According to PBEsol, AuPd in R3̄m ((0001) in-plane biaxial strain of +1.5%) has a density of states within about 0.2 eV of the Fermi energy of 0.667 states/eV per atom, a mean carrier speed at the Fermi energy of 4.908 10⁵ m/s, an energy relative to the unstrained structure of 5.645 meV/atom and an average of the two in-plane principal stresses (tension taken as positive) of 3.700 GPa.
At the PBEsol level, NiSe in Fm3̄m ((001) in-plane biaxial strain of +1%) shows a calculated density of 7.648 g/cm³, an average distance from each atom to its closest neighbor of 2.439 Å, a shortest Se nearest-neighbour distance of 2.439 Å, a d_max from Se to its first coordination shell of 2.475 Å and an out-of-plane strain normal to (001) of -0.495 %. Experiment gives unstrained NiSe (phase not stated) a density of 7.36 g/cm³.
At the PBE level, HfN₃TiZr in Imm2 ((001) in-plane biaxial strain of -0.8%) shows a d_max from Ti to its first coordination shell of 2.223 Å and an out-of-plane strain normal to (001) of 0.590 %.
According to HSE06@PBE, beta-GaS ((0001) in-plane biaxial strain of -1.5%) has a calculated energy gap of 2.4 eV. Experimentally, unstrained GaS (P63/mmc) has a band gap of 2.5 eV.
According to r²SCAN, GeHfO₄ in P4̄2₁m has a calculated direct band gap of 3.119 eV.
At the PET-OMat-S+D3(BJ) (machine-learned potential) level, Zn2SeTe in P3m1 (-3.6% uniaxial strain along [0001]) shows an energy relative to the unstrained structure of 9.841 meV/atom and a σ (uniaxial, tension positive) of -3.373 GPa.
At the PBE level, a 2D sheet of BiS₃Sb (in-plane εxx = εyy = +0.8%) shows a calculated energy gap of 0.8 eV.
According to PBE, Ag₂Hg in P6₃/mmc has a density of states within about 0.2 eV of the Fermi energy of 0.311 states/eV per atom and a relative energy vs. the P6/mmm polymorph of -30.23 meV/atom.
According to LDA, C₅Si₃ in P4̄3m has an electron band mass of 0.57 m₀.
At the LDA level, wurtzite AlAs in P6₃mc (in the GaAs lattice) shows a second-order elastic constant C33 of 155.6 GPa, a second-order elastic constant C44 of 32.00 GPa, a Poisson's ratio from the Hill-averaged bulk and shear moduli of 0.280, a speed of sound (longitudinal, polycrystalline) of 5.851 km/s, an aggregate shear-wave velocity VS of 3.236 km/s and a Debye characteristic temperature from elastic data of 381.2 K. Experimentally, unstrained AlAs (F-43m) has a longitudinal speed of sound of 5.7 km/s (approximate, derived from GaAs/AlAs superlattice line frequencies with elastic model, along growth axis, Raman folded acoustic phonons). Experimentally, unstrained AlAs (cubic, F-43m) has a Debye temperature of 417 K (300 K). Experimentally, unstrained AlAs (zincblende, F-43m) has a Poisson's ratio of 0.26.
According to LDA, CuTi in P4/nmm ((001) in-plane biaxial strain of -4.5%) has a V/N of 13 Å3/atom. In experiments on unstrained CuTi (P4/nmm), the volume is 14.22 Å³/atom (diffraction).
At the rev-vdW-DF2 level, Bi₃Ge₄SbTe₁₀ in Pm (remark: doubtful) shows an E_form of -0.1 eV per atom.
According to optB88-vdW, Al₃NiPt in P3m1 ((112̄0) in-plane biaxial strain of -0.5%) has a density of states within about 0.2 eV of the Fermi energy of 0.208 states/eV per atom.
According to PET-OMat-S (machine-learned potential), Fe₂InTm in Fm3̄m has a speed of sound (longitudinal, polycrystalline) of 3.089 km/s, an aggregate shear-wave velocity VS of 1.703 km/s and a Debye characteristic temperature from elastic data of 218.8 K.
At the PBEsol level, ordered Ba₀.₅Sr₀.₅ZrO₃ in Amm2 (+1% [001] uniaxial strain) shows a lattice constant a of 8.295 Å, a length of lattice vector b of 5.856 Å, a c-axis length of 5.953 Å, a calculated density of 5.781 g/cm³, an average distance from each atom to its closest neighbor of 2.204 Å and a shortest Sr nearest-neighbour distance of 2.657 Å.
At the LDA level, S₂Se₂VW in P6̄m2 (+2% [11̄00] uniaxial strain) shows a total magnetic moment per atom of 0.0 μB per atom.
At the PBE level, AgCu₂La₂ in P4/mbm shows an E_form of -0.2 eV per atom.
At the vdW-DF-C09 level, Al₃LaO₁₂Sr₃Ta in Amm2 shows an E_form of -3.5 eV per atom.
According to optB88-vdW, BeSeTeZn in P3m1 ((0001) in-plane biaxial strain of +0.75%) has a V/N of 24 Å3/atom.
At the PBE level, Co2PtPd in P4mm (-1.2% biaxial strain in the (110) plane) shows a density of states within about 0.4 eV of the Fermi energy of 1.220 states/eV per atom, a spin polarization near EF of -67.54 %, a maximum local spin moment of 1.950 Bohr magnetons and an average of the two in-plane principal stresses (tension taken as positive) of -3.317 GPa.
According to PW91, AgO₈Pt₃Sc in R3m (remark: doubtful) has a mh* (harmonic average over directions) of 4.610 m₀.
According to PET-OMAD-S (machine-learned potential), Ag₅Sn₂Zr in Pmm2 (+2% (100) biaxial strain, out-of-plane dimension fixed) (remark: doubtful: it relaxed to a cell whose proportions differ from the given one's by over 8%) has an energy relative to the unstrained structure of 9.504 meV/atom and an average of the two in-plane principal stresses (tension taken as positive) of 3.830 GPa.
According to r²SCAN, Nb2O5 in Pbam has a relative energy vs. the I4/mmm polymorph of -72.99 meV/atom.
At the PBE0 level, AlCr₄CuS₈ in F4̄3m ((001) in-plane biaxial strain of +0.75%) shows a maximum local spin moment of 2.832 Bohr magnetons. Measurements on unstrained AlCr4CuS8 (F-43m) find an ordered moment of 2.2 μB (for Cr, 2 K, powder neutron diffraction).